Computed values

ZrIr₃B (Pm3̄m) | r2SCAN | volume per atom: 14 Å³ per atom
Mg₅Po₃Te₂ (Cmc2₁) | r2SCAN+rVV10 | theoretical density: 4.74 g/cm^3 | energy above the lowest-energy combination of other phases: 1 meV atom⁻¹ | cohesive energy: 2.99 eV per atom
Ag₃CrO₄Cl (P4/nmm) | r2SCAN | magnetic moment: 0.0 μB per atom
Nb₅IrB₂ (I4/mcm) | PBE | theoretical density: 9.55 g/cm^3 | energy above the lowest-energy combination of other phases: 127 meV atom⁻¹ | cohesive energy: 7.34 eV per atom | N(E_F): 0.70 per eV per atom
Ni₂BeAl (P4/mmm) | r2SCAN | formation energy per atom: -0.5 eV per atom
MgCdSe₂ (Pna2₁) | r2SCAN | volume per atom: 28 Å³ per atom
Ba3MgTa2O9 (P-3m1) | PBE | formation energy per atom: -3.0 eV per atom
KTlI₂ (Cmm2) | r2SCAN | volume per atom: 53 Å³ per atom
Ca6OsGa2 (Immm) | r2SCAN | formation energy per atom: -0.1 eV per atom
cadmium metaarsenate (CdAs₂O₆) (P3̄1m) | r2SCAN+rVV10 | magnetic moment: 0.0 μB per atom
ScCoSi (P4/nmm) | r2SCAN | magnetic moment: 0.0 μB per atom
SrMn2O4 (I41/a) | r2SCAN+U+rVV10 | site magnetic moment (max.): 3.21 Bohr magnetons | J_s: 0.00 T | E(lowest non-FM order) − E(FM): -37.3 meV per magnetic atom
Th(AsO4)Cl (Cmcm) | r2SCAN | volume per atom: 17 Å³ per atom
vanadium dioxide(M1) (P2₁/c) | HSE06 | theoretical energy gap: 2.1 eV [observed: band gap = 0.7 eV (300 K)]
Li₁₁Ni₄Te₃O₁₉ (P1) | r2SCAN+U (remark: the magnetic order is undecided) | site magnetic moment (max.): 1.68 Bohr magnetons | J_s: 0.00 T | E(lowest non-FM order) − E(FM): -2 meV per magnetic atom
NiTiIrO₆ (P312) | r2SCAN+U | formation energy per atom: -1.7 eV per atom
EuMgSi (Pnma) | PBE | formation energy per atom: -0.5 eV per atom
cadmium hydroxide (Cd(OH)₂) (Pmn2₁) | r2SCAN | formation energy per atom: -1.1 eV per atom [observed: Cd(OH)2 (hexagonal, P-3m1): formation enthalpy = -561 kJ/mol (298 K)]
W₃MnB₄ (Pmm2) | r2SCAN | theoretical energy gap: 0.0 eV
AsSeI (R3̄m) | optB86b-vdW | theoretical minimum vertical gap between the valence and conduction bands: 0.99 eV
La₂Co₃I (P3̄m1) | r2SCAN | theoretical density: 6.72 g/cm^3 | energy above the lowest-energy combination of other phases: 2 meV atom⁻¹ | cohesive energy: 4.39 eV per atom | N(E_F): 0.51 per eV per atom
KLi₂Bi (Pmmn) | r2SCAN | formation energy per atom: -0.6 eV per atom
thorium(IV) nitride (Th₃N₄) (R3̄m) | r2SCAN+rVV10 | theoretical density: 10.60 g/cm^3 | energy above the lowest-energy combination of other phases: -227 meV atom⁻¹ | cohesive energy: 7.36 eV per atom [observed: density = 10.5 g/cm³ (rhombohedral, theoretical (full) density)]
CuSeS (P2₁3) | vdW-DF3-opt2 | formation energy per atom: -0.1 eV per atom
BaH₂BO₃(OH) (P2₁) | r2SCAN+rVV10 | cohesive energy: 5.05 eV per atom
trigonal Cs3Sb2Br9 (P-3m1) | HSE06 | theoretical minimum vertical gap between the valence and conduction bands: 2.50 eV [observed: optical gap = 2.66 eV (powder, exciton absorption peak)]
Cs₂AgGaBr₆ (I4̄2m) | HSEsol | volume per atom: 41 Å³ per atom
CuBeS₂ (P4̄m2) | the RPA on formation and cohesion (on PBEsol's orbitals) | RPA-calculated E_form: -0.71 eV per atom | RPA cohesive energy: 3.65 eV per atom
LaMgZn (P6̄2m) | PBE | B_0: 43 GPa
CsTiF₄ (Pmma) | r2SCAN+rVV10 | site magnetic moment (max.): 0.68 Bohr magnetons | J_s: 0.00 T | E(lowest non-FM order) − E(FM): -30 meV per magnetic atom
NaMn₂AsS (I4mm) | r2SCAN | largest altermagnetic splitting between spin-up and spin-down bands: 0.63 eV | mean altermagnetic band splitting: 0.310 eV | altermagnetic (AM) stabilisation energy ΔE = min(E_non-AM) − min(E_AM): 3.4 meV per magnetic atom
NaCrVO₆ (C2) | r2SCAN | theoretical minimum vertical gap between the valence and conduction bands: 2.35 eV